When iron monoboride in Cmcm is calculated with LDA, the largest atomic moment is 0.51 μB, the magnetisation is 0.00 T and the size of the spin polarisation at Fermi level is 0.0 %. As measured, FeB (Pnma) has an ordered moment of 1.1 μB (for Fe, 4 K, magnetisation) and a saturation moment per atom of 0.549 μB (powder, magnetometry).
We ran r2SCAN+U on Ag5CrCl8 in Cmmm (remark: the magnetic order is undecided) and found that its largest atomic moment is 2.77 μB, its magnetisation is 0.00 T and its lead of parallel spins over the best other order is 0.0 meV per magnetic atom.
We ran r2SCAN on Cs2NaNbF6 in Fm-3m and found that its largest atomic moment is 1.00 μB and its magnetisation is 0.00 T.
When Al2 Co4 Lu1 Sc1 in P4/mmm is calculated with r2SCAN, the largest atomic moment is 0.99 μB, the magnetisation is 0.00 T, the size of the spin polarisation at Fermi level is 0.0 % and the lead of parallel spins over the best other order is -22 meV per magnetic atom.
When F1 Li1 O1 V1 in P4/mmm is calculated with r2SCAN, the largest atomic moment is 2.15 μB, the magnetisation is 0.00 T and the lead of parallel spins over the best other order is -229 meV per magnetic atom.
When tungsten tetrachloride in Cmmm is calculated with r2SCAN, the largest atomic moment is 0.93 μB, the magnetisation is 0.00 T and the lead of parallel spins over the best other order is -87 meV per magnetic atom.
We ran PBE on Ba1 Ca2 Fe1 I1 Te4 in I4/mcm and found that its largest atomic moment is 3.30 μB, its magnetisation is 0.00 T and its lead of parallel spins over the best other order is -111 meV per magnetic atom.
When EuNiIr in Cmcm is calculated with r2SCAN, the largest atomic moment is 6.72 μB, the magnetisation is 1.43 T and the size of the spin polarisation at Fermi level is 76 %.
We ran r2SCAN on BaRuO3 in P63/mmc and found that its largest atomic moment is 0.65 μB, its magnetisation is 0.00 T and its lead of parallel spins over the best other order is -19 meV per magnetic atom. When BaRuO3 (3C cubic perovskite, Pm-3m) is measured, the saturation moment per atom is 0.16 μB.
We ran r2SCAN+U on Ni9 O10 in C2/m (remark: the magnetic order is undecided) and found that its largest atomic moment is 1.69 μB, its magnetisation is 0.00 T, its size of the spin polarisation at Fermi level is 100 % and its lead of parallel spins over the best other order is -53 meV per magnetic atom.
We ran HSE06 on Cl3 Rb1 V1 in P63/mmc and found that its largest atomic moment is 2.44 μB, its magnetisation is 0.00 T and its lead of parallel spins over the best other order is -116 meV per magnetic atom. Experimentally, it has an ordered moment of 2.31 μB (for V, extrapolated to 0 K, by neutron scattering).
When Co2 U1 in Fd-3m is calculated with r2SCAN, the largest atomic moment is 1.37 μB, the magnetisation is 0.23 T, the size of the spin polarisation at Fermi level is 20 % and the lead of parallel spins over the best other order is 76 meV per magnetic atom.